{"compound": "SnHfSr2O6", "space_group": "C2/m", "system": "at 10 GPa", "method": "HSE", "calculated Eg [eV]": 6.48}
{"compound": "ordered Sr0.5Ca0.5O", "space_group": "R-3m", "system": "+2% biaxial strain in the (0001) plane, other dimensions held", "method": "r2SCANh", "calculated Eg [eV]": 4.70}
{"compound": "Ga3PAs2", "space_group": "C2/m", "system": "C2/m order with 50% unlike pairs", "method": "HISS", "calculated Eg [eV]": 0.00}
{"compound": "CuAg6", "space_group": "R-3", "method": "HSE", "calculated Eg [eV]": 0.00}
{"compound": "ordered Ga0.5Al0.5P0.5As0.5", "space_group": "Pmm2", "method": "sX-LDA", "calculated Eg [eV]": 1.56}
{"compound": "ordered W0.5Mo0.5S0.5Se1.5", "space_group": "P21/m", "system": "at 1 GPa", "method": "GW (G0W0@PBE)", "calculated Eg [eV]": 1.16}
{"compound": "VSeS", "space_group": "R-3m", "system": "on the lattice of TaSeS", "method": "PBEsol+DMFT", "calculated Eg [eV]": 0.00}
{"compound": "Ir2Ti", "space_group": "Pnma", "method": "GGA-PBEsol", "calculated Eg [eV]": 0.00}
{"compound": "CuNi3Co3", "space_group": "Cm", "method": "HSE12s", "calculated Eg [eV]": 0.00}
{"compound": "Sb2Se2Te", "space_group": "R-3m", "system": "at 2 GPa", "method": "TPSSh", "calculated Eg [eV]": 0.50}
{"compound": "ordered Cu2Sn0.5Si0.5S3", "space_group": "Cm", "method": "HSE", "calculated Eg [eV]": 0.76, "experimental value": "Cu2Sn0.5Si0.5S3 (alloy, Cc): band gap 1.4 eV"}
{"compound": "C5H4Br2OS2", "space_group": "C2/c", "system": "at 3 GPa", "method": "DSH", "calculated Eg [eV]": 4.02}
{"compound": "Cu2In2SiGeSe8", "space_group": "C2", "method": "GGA-PBEsol", "calculated Eg [eV]": 0.79}
{"compound": "RuFeCa3O8", "space_group": "R3m", "system": "on the lattice of Ba3FeRuO8", "method": "GGA-PBEsol", "calculated Eg [eV]": 0.00}
{"compound": "Zn3RhHf2", "space_group": "P4mm", "method": "GGA-PBEsol", "calculated Eg [eV]": 0.00}
{"compound": "SrSiO3", "space_group": "Pm-3m", "system": "-1% biaxial strain in the (001) plane", "method": "r²SCAN", "calculated Eg [eV]": 3.79}
{"compound": "Al2Zr2Sc4SiC", "space_group": "I4/mmm", "system": "-1.2% uniaxial strain along [100]", "method": "MGGAC", "calculated Eg [eV]": 0.00}
{"compound": "Ir5Nb2Ta2", "space_group": "Immm", "method": "HSE", "calculated Eg [eV]": 0.00}
{"compound": "Mo3VSe5Te3", "space_group": "P3m1", "method": "rVV10", "calculated Eg [eV]": 0.00}
{"compound": "TaZrSc2N4", "space_group": "P2/m", "system": "+2.25% uniaxial strain along [001]", "method": "SCAN", "calculated Eg [eV]": 0.00}
{"compound": "Hg3S2Se", "space_group": "P63mc", "system": "+3% biaxial strain in the (0001) plane", "method": "r²SCAN", "calculated Eg [eV]": 0.00}
{"compound": "ordered GaSe0.5S0.5", "space_group": "P-3m1", "method": "HSE06@PBE", "calculated Eg [eV]": 2.10}
{"compound": "MgCaF4", "space_group": "Cmcm", "method": "r²SCAN", "calculated Eg [eV]": 6.78}
{"compound": "AlGeTaO6", "space_group": "P42nm", "method": "r2SCAN0", "calculated Eg [eV]": 4.90}
{"compound": "Mg2BeSeTe2", "space_group": "Imm2", "method": "HSE", "calculated Eg [eV]": 2.53}
{"compound": "Cr5NiSe8", "space_group": "P2/m", "method": "PBEsol+DMFT", "calculated Eg [eV]": 0.00}
{"compound": "LuB12 (lutetium dodecaboride)", "space_group": "Fm-3m", "method": "LDA", "calculated Eg [eV]": 0.00, "experimental value": "band gap 0 eV (a metal, no gap)"}
{"compound": "In2Ga3AlAs6", "space_group": "C222", "method": "Hartree-Fock", "calculated Eg [eV]": 6.79}
{"compound": "C5N4", "space_group": "R3c", "system": "at 3 GPa", "method": "PBEsol+D3", "calculated Eg [eV]": 5.50}
{"compound": "InTaO4", "space_group": "P1", "method": "HSE", "calculated Eg [eV]": 4.58}
{"compound": "Ba3SiS4O", "space_group": "R3m", "system": "at 0.5 GPa", "method": "r²SCAN", "calculated Eg [eV]": 3.30}
{"compound": "ordered Mo0.5W0.5C", "space_group": "P-6m2", "method": "HSEsol", "calculated Eg [eV]": 0.00, "experimental value": "band gap 0 eV (hexagonal, a metal, no gap)"}